* SnZn<sub>5</sub>La<sub>2</sub> (Cmcm, orthorhombic): r2SCAN+rVV10, from the Fermi surface direction-averaged plasma frequency 2.76 eV
* PbSe (Cmcm, orthorhombic): r2SCAN+rVV10 hole effective mass in the heaviest direction 2.63 mₑ, energy separation between the highest and second-highest valence bands at the VBM k-point 0.79 eV, minimum energy separation to the next conduction band for states near the CBM 0.42 eV, smallest separation ΔE<sub>min</sub> to the next band for near-edge hole states 0.12 eV; vs lab value: PbSe (halite, Fm-3m): hole mass = 0.34 m_e
* Sn<sub>2</sub>KBr<sub>5</sub> (I4/mcm, tetragonal): r2SCAN+rVV10 atomic volume 30.8 Å³/atom
* Al<sub>4</sub>Si<sub>7</sub>P<sub>5</sub> (P-4m2, tetragonal): r2SCAN, Reuss's bound at 300 K B<sub>R</sub> (300 K, r2SCAN) 89.6 GPa
* LiScIn2Br6 (Fm-3m), gap: HSE06: the Bethe-Salpeter equation (on r2SCAN's bands) Bethe-Salpeter binding energy E<sub>b</sub> of the first singlet exciton 0.836 eV, splitting between the lowest singlet and the lowest bright exciton 332 meV, energy difference ΔE between the first non-dark singlet state and the lowest singlet state 332 meV, total oscillator strength of the lowest bright exciton 2.10 per nm³, oscillator strength f of the lowest-energy bright exciton, maximized over light polarization 2.1 per nm³, E(S<sub>1</sub>) − E(T<sub>1</sub>) 84.2 meV
* Zn<sub>3</sub>Lu<sub>2</sub>P<sub>4</sub> (P6<sub>3</sub>/mmc, hexagonal), temperature: 300: r2SCAN maximum directional lattice thermal conductivity at 300 K from the Boltzmann transport equation with r2SCAN 8.61 W/(m K), isotope-pure κ<sub>ph</sub> at T = 300 K, averaged over directions (BTE, r2SCAN) 6.87 W/(m K), r2SCAN BTE 4ph share of heat-carrying phonon scattering at T = 300 K 10 %, phonon mean free path at which the normalized cumulative κ<sub>L</sub> reaches 0.5 (BTE with r2SCAN, T = 300 K) 32.1 nm
* BeNa<sub>2</sub>F<sub>4</sub> (R-3, rhombohedral): r2SCAN+rVV10 static k value 4.4
* MoVNaO<sub>6</sub> (P-1, triclinic): r2SCAN total magnetic moment per atom 0.00 Bohr magnetons per atom
* AuAsTe2 (P3m1): HSE06 formation energy per atom 0.06 eV/atom
* BiMg<sub>2</sub>CsTe (I4mm, tetragonal), temperature: 300: Boltzmann equation in PET-MAD, on a structure that the potential relaxed and DFT didn't ratio of coherences' conductivity κ<sub>C</sub> to total lattice thermal conductivity at 300 K (Boltzmann equation, machine-learned force field) 4 %, relative weight of the four-phonon channel in the scattering of phonons that carry heat, from MLIP-based Boltzmann transport at 300 K 21 %, phonon mean-free-path at a normalised accumulated thermal conductivity of 0.5 at 300 K (Peierls–Boltzmann equation, ML interatomic potential) 15.4 nm
* CuYSi (P6<sub>3</sub>/mmc, hexagonal): r2SCAN flat-surface absorptance averaged over the solar spectrum 46 %, quasi-static Q<sub>LSPR</sub> (−ε<sub>1</sub>/ε<sub>2</sub>) at 633 nm 0.63, R(633 nm) 61 %, ΔR between polarizations at 633 nm 14 points, second-highest principal plasma energy divided by the highest 1
* beta-HgCu<sub>2</sub>I<sub>4</sub>: r2SCAN+rVV10 density ρ 6.18 g cm⁻³, formation energy with respect to competing phases 5 meV/atom, cohesive energy E<sub>c</sub> 2.36 eV/atom; vs lab value: density = 6.116 g/cm³ (tetragonal (red))
* KCO (I4/mmm, tetragonal): r2SCAN high-frequency dielectric constant 2.62, lowest zone-center optical phonon frequency 52 1/cm, highest zone-centre vibrational frequency including the LO shift 2289 1/cm
* CdBe2Br6 (Pmm2): HSE06 computed lowest direct bandgap 3.88 eV
* ZnCeAsN (P4/nmm, tetragonal), temperature: 300: Boltzmann equation in PET-OMat, on a structure that the potential relaxed and DFT didn't average lattice thermal conductivity at 300 K from the Boltzmann transport equation with a machine-learned potential 4.91 W/(m K), highest principal lattice thermal conductivity at 300 K from the Peierls–Boltzmann equation with a machine-learned force field 6.62 W/(m K), smallest eigenvalue of κ<sub>lat</sub> (ML potential, phonon BTE, T = 300 K) 1.49 W/(m K), κ<sub>L</sub>,max/κ<sub>L</sub>,min at 300 K (MLIP, BTE) 4.44, average isotopically pure lattice thermal conductivity at 300 K (BTE, machine-learning potential) 4.93 W/(m K), mean relative phonon linewidth at 300 K (BTE, machine-learning potential) 2.4 %
* Ba<sub>4</sub>Na<sub>2</sub>O<sub>3</sub> (C222, orthorhombic): r2SCAN total magnetic moment per atom 0.00 Bohr magnetons per atom
* scheelite-type NaTcO4 (I41/a): r2SCAN, of the electrons alone, at long wavelengths refr. index 1.747, birefringence magnitude 0.070
* ScOCl (P4/nmm, tetragonal): DD-r2SCANH computed energy gap 6.82 eV
* Sb4O5Br2 (P21/c): r2SCAN atomic volume 21.2 Å³/atom; vs lab value: volume = 20.61 Å³/atom (293 K, diffraction)
* LiAgBi (P63/mmc): r2SCAN formation energy per atom -0.18 eV/atom
* Cu3N (Pm-3m): r2SCAN density ρ 6.26 g cm⁻³, formation energy with respect to competing phases 242 meV/atom, cohesive energy E<sub>c</sub> 3.88 eV/atom; vs lab value: density = 5.84 g/cm³ (298 K)
* SrNdCrO4 (I4mm): r2SCAN+U (remark: 4f levels left out) computed energy gap 2.65 eV
* Pb<sub>4</sub>Sr<sub>3</sub>Te<sub>7</sub> (R3, rhombohedral): r2SCAN+rVV10 electron effective mass for density of states calculations 1.20 mₑ, smallest principal value of the conduction-band effective mass tensor 0.29 mₑ, effective electron mass m<sub>n</sub>* in the direction of largest mass 0.48 mₑ, vertical energy gap from the conduction band edge to the next band up 0.32 eV, m*<sub>DOS</sub>,h 2.58 mₑ, effective hole mass m<sub>h</sub>* along the direction of smallest mass 0.58 mₑ
* Ga<sub>3</sub>SbTe<sub>2</sub> (P3m1, trigonal): r2SCAN+rVV10 total magnetic moment per atom 0.00 Bohr magnetons per atom